First-principles data

optB88-vdW run on InBAl3N5 (R3m, No. 160) finished: electron effective mass = 0.36 mₑ
DFT-LDA run on Cu3C (P6_322, No. 182) finished: formation energy = 0.61 eV per atom
r²SCAN+rVV10 run on InFe2B2 (Cmmm, No. 65) (remark: not the ground state) finished: total magnetic moment per atom = 0.59 Bohr magnetons per atom
DFT (PBEsol) run on Hf3TiRh4Bi4 (P-43m) finished: formation energy = -0.62 eV per atom
PET-OMat-S (machine-learned potential) run on CrAs2 (P6_3/mmc, No. 194) finished: elastic stiffness coefficient c44 = 39.69 GPa, Poisson's ratio ν_H in the Hill approximation = 0.347, v_L (polycrystal) = 4.548 km s⁻¹, polycrystalline transverse sound velocity = 2.202 km s⁻¹, θ_D from elastic constants = 283.2 K
r²SCAN+D4 run on InGa2N2As (P3m1) finished: average volume per atom = 16.1 Å^3/atom
HISS+SOC run on Nb4Ta3 (I4/mmm, No. 139), -1.6% biaxial strain in the (001) plane finished: theoretical band gap E_g = 0.00 eV
r2SCAN meta-GGA run on In5AgSe8 (P-42m, No. 111) finished: D_calc = 5.352 g/cc, average distance from each atom to its closest neighbor = 2.590 angstrom, lattice parameter along the a axis = 5.838 angstrom, c-axis lattice parameter = 11.96 angstrom, mean bond length between the Se site and its 3 nearest neighbours = 2.624 angstrom; vs expt.: a = 5.795, c = 11.623 Å (polycrystal, powder X-ray diffraction)
LDA (VWN) run on ordered GaP0.5Sb0.5 (C2/m, No. 12) finished: density of states within about 0.2 eV of the Fermi energy = 0.419 states/eV per atom, average v_F = 9.411 10⁵ m/s
DFT-LDA run on NbCo2Si2 (I4/mmm, No. 139), +2.4% biaxial strain in the (100) plane (remark: without LO-TO splitting) finished: highest Γ-point phonon frequency = 542 cm-1
HSE12 run on In6CdZn2W3 (Fmmm, No. 69) finished: theoretical band gap E_g = 0.00 eV
rVV10 run on ScAs3Te6 (R3m, No. 160) finished: directionally averaged hole effective mass (harmonic mean) = 0.217 mₑ, Voigt–Reuss–Hill shear modulus = 22.38 GPa, Young's modulus (Voigt–Reuss–Hill average) = 56.27 GPa, elastic stiffness coefficient c11 = 79.46 GPa, elastic stiffness coefficient c12 = 23.22 GPa
MACE-MPA-0 (machine-learned potential) run on L12 AlFe3 (Pm-3m, No. 221) finished: highest Γ-point phonon frequency of the simulation cell = 326.2 cm-1
HSE12 run on VScO2Cl2 (Pmm2, No. 25) finished: total magnetic moment per atom = 0.33 Bohr magnetons per atom
HSE06 hybrid DFT run on CdP2 (P-3m1, No. 164) finished: density of states within about 0.2 eV of the Fermi energy = 0.128 states/eV per atom
DFT (PBEsol) run on AlHg2AgTe4 (I-42m, No. 121) finished: Voigt–Reuss–Hill shear modulus = 15.66 GPa, Young's modulus (Voigt–Reuss–Hill average) = 42.15 GPa, elastic stiffness coefficient c11 = 59.22 GPa, elastic stiffness coefficient c12 = 39.17 GPa, elastic stiffness coefficient c13 = 39.46 GPa, elastic stiffness coefficient c33 = 56.48 GPa